Sr₂Mo₃O₈ [C2/m, monoclinic] | TPSS | atomic volume 13 Å3/atom
LiAlS2 [I-42d] | GGA-PBEsol | atomic volume 20 Å3/atom
Ni₂AgCu₅ [Pmm2, orthorhombic], -2% [100] uniaxial strain | r2SCAN meta-GGA | atomic volume 12 Å3/atom
La6Co2Pd [P-31m], P-31m order with 33% unlike pairs | MACE-MPA-0 (machine-learned potential) | atomic volume 33 Å3/atom
Sr₂Pt₃CuSn₄ [P-4m2, tetragonal] | SOGGA | atomic volume 22 Å3/atom
Co₂AuCuSn₄ [P-3m1, trigonal] | AM05 | atomic volume 18 Å3/atom
Ca3PBrCl2 [P4/mmm] | revTPSS | atomic volume 27 Å3/atom
LiAlO₂ [P6₃/mmc, hexagonal], at a pressure of 8 GPa | rigid-ion Morse (force field) | atomic volume 10 Å3/atom; vs experimental value: LiAlO2 (P41212) at ambient pressure: volume 10.43 Å³/atom (345 K, diffraction)
C₁₄H₁₀N₄Se₄ [P-1, triclinic] | rVV10 | atomic volume 11 Å3/atom
AgCu2Al5 [Cm] | PET-OMat-S (machine-learned potential) | atomic volume 15 Å3/atom
NaZn4As3 [R-3m], +0.8% uniaxial strain along [11-20] | GGA-PBEsol | atomic volume 20 Å3/atom; vs experimental value: unstrained NaZn4As3 (R-3m): volume 20.61 Å³/atom (200 K, diffraction)
PbSiGe₂ [Pmm2, orthorhombic], -1.5% (001) biaxial strain | r2SCAN meta-GGA | atomic volume 26 Å3/atom
MnGaSbS [R3m] | PET-OMat-S (machine-learned potential) (remark: not the ground state) | atomic volume 26 Å3/atom
Mg₆SnO₈ [Fm-3m, cubic], -0.75% (001) biaxial strain | r2SCAN meta-GGA | atomic volume 10 Å3/atom
Ta₂Au₉Ni [P4/mmm, tetragonal] | EAM (force field) (remark: doubtful: it relaxed to a cell whose proportions differ from the given one's by over 8%) | atomic volume 17 Å3/atom
Ba₄Mg₃Zn [P4/mmm, tetragonal], -1.2% (001) biaxial strain | PET-MAD-S 1.6 (machine-learned potential) | atomic volume 39 Å3/atom